{"formula": "monoclinic HgCPN", "sg": "P21/m", "xc": "r2SCAN+rVV10", "volume [Å³/atom]": 20}
{"formula": "BeZn3Te4", "sg": "P-43m", "xc": "r2SCAN+D3(BJ)-ATM", "volume [Å³/atom]": 27}
{"formula": "monoclinic IrV", "sg": "P21/m", "xc": "SOGGA11", "volume [Å³/atom]": 14, "lab value": "IrV (P4/mmm): volume = 13.79 Å³/atom (diffraction)"}
{"formula": "Cu2GeSSe2", "sg": "Cmc21", "xc": "PET-OMat-S (machine-learned potential)", "volume [Å³/atom]": 21}
{"formula": "cubic SnOsNbLi", "sg": "F-43m", "xc": "HSE06", "volume [Å³/atom]": 16}
{"formula": "orthorhombic TaPSe", "sg": "Immm", "xc": "optB88-vdW", "volume [Å³/atom]": 18}
{"formula": "CsAlMo2O8", "sg": "P-3m1", "xc": "GGA-PBEsol", "volume [Å³/atom]": 18, "lab value": "volume = 17.87 Å³/atom (diffraction)"}
{"formula": "triclinic Zn2SnSiBiAs3", "sg": "P1", "xc": "HISS+SOC", "volume [Å³/atom]": 25}
{"formula": "cubic AlCuNiMo", "sg": "F-43m", "xc": "GGA-PBEsol", "volume [Å³/atom]": 13}
{"formula": "trigonal YLa3S6", "sg": "P3m1", "case": "-0.5% equibiaxial strain in (11-20)", "xc": "PET-OMAD-S (machine-learned potential)", "volume [Å³/atom]": 25}
{"formula": "orthorhombic PbSn3Co2", "sg": "Fmm2", "case": "at p = 8 GPa", "xc": "LDA", "volume [Å³/atom]": 17}
{"formula": "In6PAs5", "sg": "P-4m2", "xc": "r²SCAN", "volume [Å³/atom]": 28}
{"formula": "trigonal Cd2MgSTe2", "sg": "P3m1", "xc": "r²SCAN", "volume [Å³/atom]": 31}
{"formula": "TiZnB", "sg": "P-3m1", "xc": "mBEEF", "volume [Å³/atom]": 12}
{"formula": "BaBi2S4", "sg": "R-3m", "xc": "LDA", "volume [Å³/atom]": 26}
{"formula": "monoclinic Pb4S2SeTe", "sg": "Cm", "xc": "GGA-PBEsol", "volume [Å³/atom]": 28}
{"formula": "cubic AlCuIrZr", "sg": "F-43m", "xc": "r²SCAN", "volume [Å³/atom]": 16}
{"formula": "orthorhombic Al9WTi2", "sg": "Fmmm", "xc": "BEEF-vdW", "volume [Å³/atom]": 15}
{"formula": "orthorhombic V6CN5", "sg": "Amm2", "xc": "N12", "volume [Å³/atom]": 9}
{"formula": "W2Pt", "sg": "I4/mcm", "xc": "r²SCAN", "volume [Å³/atom]": 16}
{"formula": "ZnAgAl2", "sg": "P4/mmm", "xc": "r²SCAN", "volume [Å³/atom]": 16}
{"formula": "trigonal Nb3TiC2P2", "sg": "P3m1", "xc": "HSE06", "volume [Å³/atom]": 13}
{"formula": "trigonal IrKTe2", "sg": "P-3m1", "xc": "PET-OMAD-S (machine-learned potential)", "volume [Å³/atom]": 28}
{"formula": "rhombohedral CrBaF6", "sg": "R-3m", "case": "-1% equibiaxial strain in (0001)", "xc": "MACE-MPA-0 (machine-learned potential)", "volume [Å³/atom]": 15, "lab value": "unstrained CrBaF6 (R-3m): volume = 13.83 Å³/atom (diffraction)"}